Calculated properties

compound & symmetry & system & theory & remark & result & experiment \\
\hline
TaGe & F$\bar{4}$3m & - & PET-OMat-S (machine-learned potential) & doubtful: the cell is unstable against strain in DFT & elastic tensor component C$_{11}$ 89.62 GPa; elastic tensor component C$_{12}$ 88.95 GPa; elastic tensor component C$_{44}$ -15.79 GPa & - \\
HfSiGe$_{2}$ & R3m & - & DFT (PBEsol) & - & formation energy 0.35 eV per atom & - \\
antiperovskite ZnCNi$_{3}$ & - & - & DFT (PBE) & - & bulk modulus K 203 GPa & - \\
ordered Sn$_{0.4}$Ge$_{0.3}$Si$_{0.3}$ & Imm2 & under uniaxial strain of -1.5% in the [001] direction & DFT (r2SCAN) & - & calculated bandgap 0.00 eV & - \\
petedunnite (CaZnSi2O6) & C2/c & - & DFT (r2SCAN) & - & calculated E$_{g}$^dir 5.069 eV & - \\
FePt2Pd & P4/mmm & - & DFT (r2SCAN) & not the ground state & near-Fermi-level density of states (DOS, window half-width ≈ 0.2 eV) 0.660 states/eV per atom; average band velocity magnitude at E$_{F}$ 4.237 10⁵ m/s; spin polarization near the Fermi level -38.02 %; maximum local spin moment 3.570 μ_B & - \\
fluorite-type Al$_{2}$Pt & - & - & DFT (PBEsol) & - & cell volume per atom 17.2 Å^3/atom & volume 17.20 Å³/atom (diffraction) \\
2H-WS2 & P63/mmc & -1.5% biaxial strain in the (0001) plane & rVV10 & without LO-TO splitting & maximum zone-center phonon frequency (no LO-TO splitting) 425 cm⁻¹ & unstrained WS2 (P63/mmc): highest zone-centre phonon 438.3 cm⁻¹ (powder, 300 K, infrared reflectance) \\